Calculated properties

* (110)-oriented orthorhombic Al₂NP surface in #26, 6.0 Å thick layer: HSE06 hybrid DFT mean nearest-neighbor separation 1.928 angstrom, slab thickness between the outermost nuclei 4.939 angstrom, minimum interatomic distance 1.777 angstrom
* triclinic BrCl₃I₄Zr₂ in #1: rev-vdW-DF2 ΔE_mix vs. C2/c ZrBr₂I₂ and C2/c ZrCl₂I₂ 0.719 meV per atom, mh* (harmonic average over directions) 0.666 m₀
* tetragonal intermetallic Co₂Cu₂Al₃ in #107: DFT (PBEsol) lattice constant a 2.846 angstrom, cell parameter along the c axis 20.42 angstrom
* perovskite CuO₃Se in #62: PBEsol+DMFT largest local d moment surviving at long times in the paramagnet 0.890 μ_B, maximum instantaneous local moment of a d shell 0.956 μ_B
* MgAg2Cu, (110) film, about 11 Å thick, with Au for the outermost Ag: HSE06 hybrid DFT average DOS within approximately ±0.2 eV of the Fermi level 0.251 states/eV per atom
* Fe7Pt6Pd in P4/mmm: MACE-MPA-0 (machine-learned potential) arithmetic mean of the Voigt and Reuss shear moduli 84.97 GPa, Hill-averaged Young's modulus 223.2 GPa, C11 375.2 GPa, C12 100.8 GPa, C13 156.4 GPa, C33 236.4 GPa
* orthorhombic CuO₃Si in #51: LDA+U (remark: not the ground state) highest spin moment of any atom 0.694 μ_B
* tetragonal La₂Ni₃P₄ (lanthanum nickel phosphide) in #115, neutral point defect Va_{P} (3-fold site), 36-site supercell: GAM average DOS within approximately ±0.4 eV of the Fermi level 0.479 states/eV per atom
* monoclinic intermetallic Au₃GaSn in #11: r2SCAN meta-GGA mean atomic volume 20 Å³/atom
* orthorhombic Rb₂CuVS₄ (rubidium copper vanadium sulfide) in #70: HSE06 hybrid DFT mean atomic volume 28 Å³/atom; vs observed: volume = 26.55 Å³/atom (293 K, diffraction)
* orthorhombic intermetallic AuAg₁₄Bi in #38: r²SCAN-L average DOS within approximately ±0.4 eV of the Fermi level 0.296 states/eV per atom
* (001)-oriented orthorhombic ordered In₀.₈Ga₀.₂Te surface in #71, 10.8 Å thick layer: MACE-MPA-0 (machine-learned potential) specific surface energy 0.2 J/m2
* monoclinic Mg₂C₃ (magnesium carbide) in #12, (100) surface, 9.3 Å thick layer: DFT (PBEsol) ionisation energy 4.1 eV
* Ga6AlP4As3 in Imm2, Sn substituting for P (site 2 of 4), 1 in 8: HSE06 hybrid DFT calculated largest gap near EF 1.093 eV, calculated E_gap (HOMO-LUMO) 0.000 eV
* Hf4Mn2Fe5Co in C2/m: DFT (PBEsol) density 11.92 g/cm^3, mean nearest-neighbor separation 2.552 angstrom, lattice constant a 8.463 angstrom, cell length b 4.837 angstrom, cell parameter along the c axis 8.394 angstrom, conventional unit cell angle β 109.6 °
* hexagonal ZrWN₂ (zirconium tungsten nitride) in #174: BEEF-vdW mean atomic volume 12 Å³/atom
* rhombohedral La₆NbO₁₂ (lanthanum niobium oxide) in #148, point defect Sr_{La}, 1 of 12 replaced: vdW-DF3-opt1 (remark: doubtful: it includes the strain energy of another functional's geometry) substitutional energy 3.8 eV
* monoclinic Ba₂GaSnAs (barium gallium tin arsenide) in #11, (100) surface, 22.6 Å thick layer: HSE06 hybrid DFT calculated VBM–CBM gap 0.3 eV
* orthorhombic B₂CLu in #55, neutral point defect C_{B} (next to 2 B and 1 C), 32-site supercell: MS0 average DOS within approximately ±0.4 eV of the Fermi level 0.178 states/eV per atom
* cubic BiK₃, point defect Si_{Bi}, 1 of 8 replaced: vdW-DF (remark: doubtful: it includes the strain energy of another functional's geometry) substitutional energy 2.6 eV
* tetragonal Ti₂Pt₂GaSb (titanium platinum gallium antimonide) in #122, (110) surface, 10.7 Å thick layer: TASK (remark: doubtful: the gap is so narrow that the bands may be crossed or inverted) calculated minimum vertical band gap 0.123 eV
* rhombohedral Ba₂LaTaO₆ (barium lanthanum tantalum oxide) in #148, point defect Hf_{Ba}, 1 of 8 replaced: DFT (PBEsol) substitutional energy 3.3 eV
* (010)-oriented orthorhombic Al₃As₄Ga₂Sb surface in #44, 8.2 Å thick layer: DFT (PBEsol) ionisation energy 4.9 eV
* Hf2CN4 in P-3m1, (11-20) surface, 7.0 Å film: SevenNet-0 (machine-learned potential) specific surface energy 1.2 J/m2